## Bi2OS2 in P4/nmm
r2SCAN+D3(BJ) results
theoretical min. direct gap: 1.101 eV
experimental value: band gap = 0.99 eV (tetragonal layered, CeOBiS2 type, powder, diffuse reflectance)

## K2Li2GeSe4 in Fddd
DFT-PBEsol results
theoretical bandgap energy: 1.29 eV

## CoPd$_3$Ge$_2$ in Amm2
DFT-PBE results
volume: 15.2 Å3/atom

## ZnTiCO in R3m, (10-10) plane strained biaxially by +0.5%
DFT-PBE results
strain energy: 0.192 meV atom⁻¹
mean biaxial stress (tension positive): 0.492 GPa

## Co3InN in Pm-3m
RPBE results
volume: 11.7 Å3/atom

## L21 LuCu$_2$In
WC results
density of states within about 0.2 eV of the Fermi energy: 0.327 states/eV per atom
average band velocity magnitude at E$_F$: 7.256 10⁵ m/s

## AuAg$_9$In$_2$ in P4/mmm, (100) plane strained biaxially by -1.2%
DFT-PBEsol results
volume: 17.2 Å3/atom

## In2TeSe in R3m
HSE06@PBE results
remark: doubtful: the gap is so narrow that the bands may be crossed or inverted
theoretical min. direct gap: 0.168 eV

## MnNiCl$_4$ in Cmmm, [001]–[010] shear strain: +0.75%
PW91 results
largest atomic spin magnetic moment: 4.189 μB
strain energy: 0.096 meV atom⁻¹
shear stress: 0.201 GPa

## WMoSe$_2$Te$_2$ in P3m1, under 1.5 GPa
GW (G0W0 from PBE) results
remark: doubtful
theoretical min. direct gap: 1.601 eV

## wurtzite InAs in P63mc, -2% biaxial strain in the (0001) plane
DFT-PBEsol results
theoretical bandgap energy: 0.00 eV
experimental value: InAs (wurtzite, P63mc): band gap = 0.48 eV (nanostructure, 10 K, polarized photocurrent spectroscopy)

## Lu$_2$TaNbO$_8$ in P2, (010)-plane biaxial strain: +2.4%, cell clamped out of plane
DFT-PBE results
remark: doubtful
direction-averaged hole mass m$_h$ (harmonic mean): 1.497 m₀
strain energy: 16.93 meV atom⁻¹